Cd2SeTe [I-42d] by r²SCAN (remark: without LO-TO splitting) → highest phonon wavenumber at q = 0 (without LO–TO splitting) 178 1/cm
BaPdZn2Si [I4mm], sheared by +4.5% between the [110] and [001] axes by GGA-PBEsol (remark: without LO-TO splitting) → highest phonon wavenumber at q = 0 (without LO–TO splitting) 285 1/cm
Sr4Ag [Pm-3m] by HSE (remark: without LO-TO splitting) → highest phonon wavenumber at q = 0 (without LO–TO splitting) 134 1/cm
gadolinium pyrosilicate (Gd2Si2O7) [C2/m], at 5 GPa by PET-OMat-S (machine-learned potential) (remark: without LO-TO splitting) → highest phonon wavenumber at q = 0 (without LO–TO splitting) 1059 1/cm
NbNiSn [F-43m], at 3 GPa by DFT-LDA (remark: without LO-TO splitting) → highest phonon wavenumber at q = 0 (without LO–TO splitting) 236 1/cm
HgIn4Sb4Se [R3m] by PET-OMat-S (machine-learned potential) (remark: without LO-TO splitting) → highest phonon wavenumber at q = 0 (without LO–TO splitting) 190 1/cm
corundum-type In2O3 [R-3c], +1.5% biaxial strain in the (11-20) plane by r²SCAN (remark: without LO-TO splitting) → highest phonon wavenumber at q = 0 (without LO–TO splitting) 598 1/cm [experimental value: In2O3 (R-3c): highest zone-centre phonon = 590 cm⁻¹ (the highest Raman-active mode, of Eg symmetry, at room temperature, by Raman scattering, on a powder)]
tetragonal yttrium dicarbide by PET-OMat-S (machine-learned potential) (remark: without LO-TO splitting) → highest phonon wavenumber at q = 0 (without LO–TO splitting) 1638 1/cm
CuNbO3 [C2/m], (100) biaxial strain, ε = -1.5% by r²SCAN (remark: without LO-TO splitting) → highest phonon wavenumber at q = 0 (without LO–TO splitting) 882 1/cm
In2GaAs3 [P3m1] by GGA-PBEsol (remark: without LO-TO splitting) → highest phonon wavenumber at q = 0 (without LO–TO splitting) 252 1/cm
Al2Se5 [C2/m], ε_[010] = -3%, uniaxial by r2SCAN+D3(BJ) (remark: without LO-TO splitting) → highest phonon wavenumber at q = 0 (without LO–TO splitting) 466 1/cm
Mg3Zn2Te5 [I-4m2] by r2SCAN+D3(BJ) (remark: without LO-TO splitting) → highest phonon wavenumber at q = 0 (without LO–TO splitting) 304 1/cm
Ba2Zn2BiSbF2 [P4mm] by PET-MAD-S 1.6 (machine-learned potential) (remark: without LO-TO splitting) → highest phonon wavenumber at q = 0 (without LO–TO splitting) 238 1/cm
InGa3Te3S [P3m1], at 1 GPa by r2SCAN+D3(BJ) (remark: without LO-TO splitting) → highest phonon wavenumber at q = 0 (without LO–TO splitting) 297 1/cm
W2GaP [P4mm] by DFT-LDA (remark: without LO-TO splitting) → highest phonon wavenumber at q = 0 (without LO–TO splitting) 312 1/cm
Ti2PdPtZn2In2 [P-4m2] by GGA-PBEsol (remark: without LO-TO splitting) → highest phonon wavenumber at q = 0 (without LO–TO splitting) 237 1/cm
CuPt-ordered InAlP2 [R3m], -2% biaxial strain in the (0001) plane by GFN1-xTB (tight binding) (remark: without LO-TO splitting) → highest phonon wavenumber at q = 0 (without LO–TO splitting) 381 1/cm
SrCoF6 [R-3m], uniaxial strain ∥ [1-100]: +2.25%, transverse dimensions constant by r²SCAN (remark: without LO-TO splitting) → highest phonon wavenumber at q = 0 (without LO–TO splitting) 576 1/cm
LiO8 [Cm], at 3 GPa by GGA-PBEsol (remark: without LO-TO splitting) → highest phonon wavenumber at q = 0 (without LO–TO splitting) 1518 1/cm
corundum vanadium sesquioxide, (11-20) biaxial strain, ε = +1% by PET-OMat-S (machine-learned potential) (remark: doubtful: it relaxed to a cell whose proportions differ from the given one's by over 8%; without LO-TO splitting) → highest phonon wavenumber at q = 0 (without LO–TO splitting) 649 1/cm
InAl3P2As2 [Cm] by r²SCAN (remark: without LO-TO splitting) → highest phonon wavenumber at q = 0 (without LO–TO splitting) 426 1/cm
W2IrNi [P4/mmm] by HSE (remark: without LO-TO splitting) → highest phonon wavenumber at q = 0 (without LO–TO splitting) 230 1/cm
HgSnBiP [I2_12_12_1] by r²SCAN (remark: without LO-TO splitting) → highest phonon wavenumber at q = 0 (without LO–TO splitting) 291 1/cm
manganese hexafluorotitanate (MnTiF6) [Fm-3m], uniaxial strain ∥ [111]: +2%, transverse dimensions constant by GGA-PBEsol (remark: without LO-TO splitting) → highest phonon wavenumber at q = 0 (without LO–TO splitting) 603 1/cm